| Compound | Symmetry | experiment | Theory | Volume [Å³ per atom] |
|---|---|---|---|---|
| Ag2TaAsO6 | R-3 | - | r2SCAN meta-GGA | 10.9 |
| orthorhombic Ge2Si | Imma, #74 | - | r2SCAN meta-GGA | 21.8 |
| rhombohedral Hg5S3Te2 | R3m, #160 | - | Stillinger-Weber (force field) | 28.1 |
| K2PbZnAs2 | P-6m2 | - | PET-OMat-S (machine-learned potential) | 33.3 |
| orthorhombic tridymite (silicon dioxide) | C222_1, #20 | volume 15.08 Å³/atom (diffraction) | Vashishta (force field) | 14.4 |
| rhombohedral MgCdSe2 | R3m, #160 | - | vdW-DF-cx | 27.9 |
| trigonal TaMoS3Se | P3m1, #156 | - | r2SCAN+D3(BJ) | 19.3 |
| CsCl-type MgAu | - | volume 17.48 Å³/atom (diffraction) | EAM (force field) | 19.1 |